Simulation summary

At the PBE0 level, a sodium–hydrogen defect pair (Na_{Mg}–H_{i}) in magnesium oxide in No. 225 shows a binding energy Eb for (Na_{Mg}-H_{i}) (q = 0) from Na_{Mg} (q = -1) + H_{i} (q = +1) (positive if bound) of 0.83 eV and a binding energy Eb for (Na_{Mg}-H_{i}) (q = -2) from Na_{Mg} (q = -1) + H_{i} (q = -1) (positive if bound) of -0.28 eV.
At the HSE06 level, Co on Ca's site in Ca4AsPO in I4mm (site 4b at 0 0.5 0.17) shows a (-1/0) defect level above the top of the valence band of 1.18 eV and a (-1/0) defect level below the bottom of the conduction band of 0.85 eV.
According to r2SCAN with HSE06 band edges, copper(III) oxide in No. 43 has a p-type doping limit above the VBM of 1.01 eV and an n-type pinning energy below the conduction band minimum of -1.40 eV.
According to r2SCAN with HSE06 band edges, a substitutional lithium impurity at the cadmium site in ordered Cd0.25Zn0.75S in No. 215 (remark: further charges may be stable) has a (-1/+1) defect level above the top of the valence band of 0.29 eV and a (-1/+1) defect level below the bottom of the conduction band of 2.65 eV.
According to r2SCAN, a random mixed crystal of Gd1.75La0.25O3 in No. 164 has a V/N of 14.5 Å3/atom.
At the r2SCAN+rVV10 level, the (110) surface plane of stannite Cu2CdSiTe4 in No. 121 (outermost layer half a layer of Cu, subsurface Te) shows a mean in-plane tensile surface stress of 0.2 N/m.
At the PBE0 level, Sn on Hf's site next to interstitial Cu in monoclinic HfO2 in P21/c (remark: some electrons of Sn_Hf–Cu_i(-3) may be the host's own; the host may rearrange around Sn_Hf–Cu_i(-3)) shows a binding energy Eb for (Sn_{Hf}-Cu_{i}) (q = -3) from Sn_{Hf} (q = -2) + Cu_{i} (q = -1) (positive if bound) of 0.19 eV.
At the r2SCAN level, Mg2SiSe4 in No. 62 shows a V/N of 23.4 Å3/atom.
At the r2SCAN level, the neutral sodium vacancy in NaNd(SO4)2 in No. 2 (under sodium-rich conditions) shows an energy of formation with atoms fixed at their unrelaxed positions of 6.13 eV and a change in total magnetic moment excluding 4f moments of 1 μ_B.
At the HSE06 level, a substitutional chlorine impurity at the oxygen site in kotoite-type magnesium orthoborate (8h site at (0.2, 0.7, 0.36)) shows a (-1/+1) defect level above the top of the valence band of 5.05 eV and a (-1/+1) defect level below the bottom of the conduction band of 2.22 eV.
According to r2SCAN+rVV10 with HSE06 band edges, N on Te's site in InSiTe3 in P-31m has a (-1/0) defect level above the top of the valence band of 0.02 eV and a (-1/0) defect level below the bottom of the conduction band of 0.93 eV.
At the r2SCAN+U level, the (001) surface plane of BaMoO3 in No. 8 (outermost layer 3 O, subsurface Ba, from the bulk band edges) shows an electron affinity of 2.91 eV.
At the r2SCAN with HSE06 band edges level, Sr vacancy in SrCuAs in P63/mmc (in the growth that favours it most) shows a defect formation energy at the valence band maximum (q = 0) of 0.86 eV, a defect formation energy at the valence band maximum (q = -1) of 0.87 eV and a defect formation energy at the valence band maximum (q = -2) of 0.91 eV.
According to r2SCAN+rVV10, the neutral zinc vacancy in Cd2ZnSe2S in No. 36 (under zinc-rich conditions) has a defect formation energy of 4.00 eV.
According to HSE06, the (010) surface plane of ordered Sr0.75Ca0.25SnO3 in No. 6 (outermost layer Sr2O2, subsurface 2 O, from the bulk band edges) has an electron affinity of 1.40 eV.
At the r2SCAN+rVV10 with HSE06 band edges level, interstitial H in KLaS2 in R-3m shows a (-1/+1) defect level above the top of the valence band of 2.18 eV and a (-1/+1) defect level below the bottom of the conduction band of 1.31 eV.
According to r2SCAN, the (110) surface plane of AgZn2AlS4 in No. 121 (outermost layer S, subsurface 2 Zn, from the bulk band edges) has an IP of 6.43 eV.
According to r2SCAN, the (010) surface plane of titanium dioxide-II (outermost layer 2 O, subsurface Ti) has a mean in-plane tensile surface stress of 2.0 N/m.
According to r2SCAN with HSE06 band edges, the oxygen vacancy in Ge3O4 in No. 135 (on the 8g position, fractional coordinates 0.33, 0.83, 0.25) (remark: further charges may be stable) has a no-phonon line energy for electron trapping by the defect in charge state +1 of 2.04 eV, a lattice relaxation energy for electron capture by the +1 charge state of 1.00 eV, a ⟨ħω⟩ (e⁻ capture, initial q = +1) of 37 meV, a lower limit of the Huang-Rhys parameter for electron capture at q = +1 of 27.5, a configuration-coordinate crossing-point barrier for electron capture by the +1 charge state of 0.27 eV and an emission maximum assuming radiative electron capture by a center of charge +1 of 1.04 eV.
At the r2SCAN+rVV10 with HSE06 band edges level, W on S's site in 2H-WS2 in P63/mmc shows a (0/+1) defect level above the top of the valence band of 0.72 eV, a (0/+1) defect level below the bottom of the conduction band of 0.86 eV, a (-1/0) defect level above the top of the valence band of 1.10 eV and a (-1/0) defect level below the bottom of the conduction band of 0.47 eV.
According to HSE06, the (10-10) surface plane of Ba5Er2Al2ZrO13 in No. 194 (outermost layer Al2O (out of Ba3Er2Al2O3), subsurface half a layer of O, Ba3Er2O2 (out of Ba3Er2Al2O3) and 4 O, from the bulk band edges) (remark: 4f levels left out) has an electron affinity of 1.20 eV.
At the r2SCAN level, the (201) surface plane of Ca8Ga2Al in No. 12 (outermost layer Ca, subsurface 2 Ca) shows a mean in-plane tensile surface stress of 0.9 N/m.
At the HSE06 level, the (0001) surface plane of zirconium disulfide in No. 186 (outermost layer S, subsurface Zr, from the bulk band edges) shows an IP of 6.86 eV. When ZrS2 (P-3m1) is measured, the ionisation energy is 6.9 eV (single crystal, (001) face, photoemission threshold).
According to r2SCAN, interstitial boron diffusion in wurtzite gallium nitride (triply positive) has a migration barrier in the (0 0 1) plane of 1.22 eV and an upper bound on the 3D migration barrier of 2.36 eV.